When FeNbO2S2 in Pm, monoclinic (pressurized to 8 GPa) is calculated with GGA-PBE, the net magnetization is 0.13 μ_B/atom.

We ran GGA-PBE on W (wolfram) and found that its volume per atom is 16.0 Å³ per atom. Experiment gives it a volume of 15.85 Å³/atom (298 K, diffraction).

When CaHfFe4 in P-6m2 (spins ferromagnetic) is calculated with r²SCAN, the DOS within ~0.4 eV of EF is 0.807 states/eV per atom, the spin polarization P close to the Fermi level is -49.58 % and the largest local magnetic moment (spin contribution) is 2.488 μB.

When MgS (magnesium monosulfide) in P63mc, hexagonal is calculated with LDA, the hole effective mass (harmonic mean over directions) is 0.719 mₑ.

When K2NiF4-type Ca2SiO4 in I4/mmm (-1% biaxial strain in the (110) plane) is calculated with HSE06@PBE, the calculated band gap is 6.45 eV.

We ran GGA-PBE on Ti6BSi2 in P-62m and found that its cell length a is 6.789 angstrom, its c lattice constant is 3.316 angstrom, its theoretical density is 4.444 g/cc and its avg. NN distance rNN is 2.503 angstrom. Measurements on Ti6BSi2 (P-62m) find a = 6.803, c = 3.337 Å (polycrystal, 295 K, X-ray diffraction).

When clausthalite (lead monoselenide) ((111) biaxial strain, ε = +2%) is calculated with GGA-PBE (remark: without LO-TO splitting), the maximum zone-center phonon frequency (no LO-TO splitting) is 34 cm^-1. In experiments on unstrained PbSe (Fm-3m), the zone-centre TO phonon is 5.4 meV, or 43.6 cm⁻¹ (far-infrared reflection).

When GaAl3S6 in R3 (-0.8% biaxial strain in the (0001) plane) is calculated with GGA-PBE, the E_strain is 1.575 meV per atom and the average in-plane stress (σxx + σyy)/2 (tensile > 0) is -1.683 GPa.

We ran rSCAN on Ba2O6TiZr in P4/mmm, tetragonal (+2.4% uniaxial strain parallel to [001]) and found that its calculated band gap is 2.15 eV. In the lab, unstrained Ba2O6TiZr (alloy, Pm-3m) shows a band gap of 3.3 eV (diffuse reflectance).

When Zn3Zr in Pm-3m, cubic is calculated with GGA-PBE, the volume per atom is 16.9 Å³ per atom.

When WMoSe4 in P-6m2 (-1.2% biaxial strain in the (0001) plane) is calculated with LDA, the E_strain is 4.640 meV per atom and the average in-plane stress (σxx + σyy)/2 (tensile > 0) is -3.025 GPa.

When Co3Pd2 in R-3m, rhombohedral is calculated with GGA-PBEsol, the cell length a is 2.609 angstrom, the c lattice constant is 31.28 angstrom, the theoretical density is 10.52 g/cc, the avg. NN distance rNN is 2.519 angstrom, the minimum first-shell distance around Co is 2.396 angstrom and the maximum first-shell Co–neighbour separation r_max is 2.634 angstrom.

We ran PBE+D3(BJ) on MoReS4 in Cm, monoclinic ((100) biaxial strain, ε = -0.5%) and found that its cell length a is 12.20 angstrom, its b is 3.103 angstrom, its c lattice constant is 5.433 angstrom, its theoretical density is 6.705 g/cc, its avg. NN distance rNN is 2.385 angstrom and its minimum first-shell distance around Mo is 2.397 angstrom.

When Co2TiAl4 in Cm (-2.25% uniaxial strain along [001]) is calculated with r²SCAN, the cell length a is 9.228 angstrom, the b is 2.876 angstrom, the c lattice constant is 6.973 angstrom, the theoretical density is 4.920 g/cc, the avg. NN distance rNN is 2.485 angstrom and the minimum first-shell distance around Co is 2.435 angstrom.

When a two-dimensional crystal of SnS2 (stannic sulfide) is calculated with WC, the hole effective mass (harmonic mean over directions) is 0.447 mₑ.

When Y2BiO2 in I4/mmm (+1.5% biaxial strain in the (001) plane) is calculated with GGA-PBEsol (remark: doubtful), the DOS within ~0.2 eV of EF is 0.123 states/eV per atom.

We ran GGA-PBEsol on In4GaAs2Sb3 in Cm (-0.75% biaxial strain in the (100) plane) and found that its volume per atom is 30.5 Å³ per atom.

We ran rev-vdW-DF2 on MoSe4Sn in P-6m2, hexagonal ((0001) biaxial strain, ε = +1.5%) and found that its cell length a is 3.573 angstrom, its c lattice constant is 12.64 angstrom, its theoretical density is 6.301 g/cc, its avg. NN distance rNN is 2.665 angstrom, its minimum first-shell distance around Mo is 2.604 angstrom and its maximum first-shell Mo–neighbour separation r_max is 2.604 angstrom.

We ran PBE+U on Li4Mg8Gd in C2/m and found that its volume per atom is 22.8 Å³ per atom.

When GeSi7 in Pm, monoclinic is calculated with GGA-PBE, the calculated minimum vertical band gap is 0.433 eV.

When Ca2Ge4HfMg2Sc in Amm2, orthorhombic is calculated with GGA-PBEsol, the volume per atom is 20.6 Å³ per atom.

When Ag3Co3Fe2 in P4mm, tetragonal (-0.75% uniaxial strain parallel to [001]) is calculated with GGA-PBEsol (remark: doubtful), the spin polarization P close to the Fermi level is -50.58 %.

We ran HSE on a two-dimensional crystal of BiCd2I and found that its calculated minimum vertical band gap is 0.223 eV.

When AgIO6Sr2 in Fm-3m, cubic is calculated with GGA-PBEsol (remark: doubtful), the polycrystalline longitudinal elastic wave velocity vl is 4.891 km s⁻¹, the polycrystalline transverse sound velocity is 1.983 km s⁻¹ and the Debye temperature ΘD from the average sound velocity is 276.8 K.